Q: What does DFT-LDA give for ScAlRu2 (Fm-3m)?
A: The mean atomic volume is 14.2 Å^3/atom.

Q: What does r2SCAN meta-GGA give for Cs₂TlInBr₄ (P2/m, No. 10) (remark: doubtful)?
A: The hole effective mass (harmonic mean over directions) is 1.466 m₀.

Q: What does r2SCAN meta-GGA give for Ba₂Co₂OSe₂F₂ (I4/mmm, No. 139)?
A: The theoretical bandgap is 0.00 eV.

Task: estimate the GGA-PBEsol result for RbTaSICl₃ (P1, No. 1).
Answer: conduction-band effective mass 1.63 m₀

Task: estimate the GGA-PBEsol result for VTiCN (I41md).
Answer: mean atomic volume 9.1 Å^3/atom

Task: estimate the r²SCAN+rVV10 result for HfTi2V6Mn3 (Immm).
Answer: enthalpy of formation -0.05 eV/atom

Q: What does r2SCAN meta-GGA give for Pb₃BeN₂O (P4/mmm, No. 123)?
A: The mean atomic volume is 17.0 Å^3/atom.

Task: estimate the GGA-PBEsol result for lithium aluminum disulfide (P6₃/mmc, No. 194) (remark: without LO-TO splitting).
Answer: highest-frequency Γ mode without LO–TO splitting 660 cm⁻¹

Task: estimate the r2SCAN meta-GGA result for HfW (P4/nmm, No. 129).
Answer: density 16.07 g/cm^3, average nearest-neighbor distance 2.804 Å, lattice parameter along the a axis 3.228 Å, lattice parameter c 7.183 Å and mean Hf-site bond distance (CN = 14) 3.160 Å

Q: What does DFT-LDA give for Ba₂IrNiO₆ (Fm-3m, No. 225) (+3% biaxial strain in the (001) plane, other dimensions held)?
A: The mean density of states in a window of roughly ±0.2 eV centred on EF is 0.674 states/eV per atom, the electron spin polarization in an energy window around EF is 21.19 % and the maximum local spin moment is 1.527 Bohr magnetons.

Task: estimate the GGA-PBEsol result for ScAgSeTe (R-3m, No. 166).
Answer: theoretical bandgap 0.96 eV

Task: estimate the GGA-PBEsol result for C49 titanium disilicide (Cmcm, No. 63) (-1% biaxial strain in the (100) plane).
Answer: frequency of the lowest Γ-point optical mode (negative values denote imaginary frequencies) 196.1 cm⁻¹

Task: estimate the HSE06 hybrid DFT result for NbIrCuAl (F-43m, No. 216).
Answer: bulk modulus B0 216 GPa

Task: estimate the GGA-PBEsol result for Ti2MoGa (P4/mmm) (remark: without LO-TO splitting).
Answer: highest-frequency Γ mode without LO–TO splitting 286 cm⁻¹

Experimentally, unstrained HgSe (F-43m) has a volume of 28.07 Å³/atom (diffraction).
Task: estimate the HSE06 hybrid DFT result for zinc-blende HgSe (F-43m) (+1% biaxial strain in the (110) plane).
Answer: mean atomic volume 29.9 Å^3/atom

Q: What does HISS give for molybdenum diphosphide (C2/m, No. 12)?
A: The θD from elastic constants is 663.0 K.